{"formula": "Hf2S3Se3Zr", "case": "nanosheet", "xc": "HSE06@PBE", "electron affinity [eV]": 4.70}
{"formula": "zinc-blende ZnSe", "xc": "DFT-r2SCAN", "volume [Å³ per atom]": 22.8, "observed": "volume = 22.55 Å³/atom (diffraction)"}
{"formula": "O5SnW", "sg": "Pmm2, no. 25", "xc": "DFT-r2SCAN", "computed band gap [eV]": 1.37}
{"formula": "ordered InSe0.5S0.5", "sg": "P-6m2, no. 187", "case": "-0.8% biaxial strain in the (0001) plane", "xc": "PBE+D3", "volume [Å³ per atom]": 28.3}
{"formula": "F4SnSr", "sg": "R-3m, no. 166", "xc": "DFT-PBE", "electron effective mass [electron masses]": 0.62}
{"formula": "elemental iron (Fe)", "sg": "Fm-3m, no. 225", "xc": "DFT (LDA)", "remark": "doubtful", "volume [Å³ per atom]": 9.7, "observed": "volume = 11.58 Å³/atom (diffraction)"}
{"formula": "hcp cobalt metal", "sg": "P6_3/mmc, no. 194", "xc": "MEAM (force field)", "remark": "without LO-TO splitting", "highest zone-center phonon [cm⁻¹]": 269}
{"formula": "Si3C2Ge", "sg": "P3m1", "xc": "rev-vdW-DF2", "volume [Å³ per atom]": 14.0}
{"formula": "Mg2SiO4", "sg": "Fd-3m", "xc": "DFT-PBEsol", "remark": "doubtful", "hole mass (harmonic mean over directions) [m_e]": 2.774}
{"formula": "PbSe3Sn2", "sg": "P-3m1, no. 164", "xc": "DFT-PBEsol", "formation energy [eV per atom]": -0.47}
{"formula": "B3P2Sb", "sg": "Cmc2_1, no. 36", "xc": "SevenNet-l3i5 (machine-learned potential)", "formation energy [eV per atom]": -0.08}
{"formula": "ordered WSe1.25Te0.75", "sg": "Cm, no. 8", "xc": "rev-vdW-DF2", "computed smallest direct gap [eV]": 0.999}
{"formula": "LaRu2BiO6", "sg": "R32", "xc": "WC", "density of states within about 0.2 eV of the Fermi level [states/eV per atom]": 0.523, "spin polarisation near the Fermi level [%]": -69.07, "largest spin moment on one atom [μB]": 0.549}
{"formula": "CuRb5Se3", "sg": "P-62m, no. 189", "case": "+2% biaxial strain in the (11-20) plane", "xc": "DFT-r2SCAN", "lowest optical phonon at the zone centre (negative if imaginary) [cm⁻¹]": 19.52}
{"formula": "BiSbSe2Te", "sg": "R3m, no. 160", "case": "+0.75% biaxial strain in the (0001) plane", "xc": "DFT-HSE06", "computed smallest direct gap [eV]": 0.664, "observed": "unstrained BiSbSe2Te (alloy, R-3m): band gap = 0.26 eV (5 K, onset of infrared transmittance)"}
{"formula": "In2Te3", "sg": "Immm", "xc": "PET-OMat-S (machine-learned potential)", "remark": "doubtful: it includes the strain energy of another functional's geometry", "energy relative to the R-3m structure [meV/atom]": 4.23}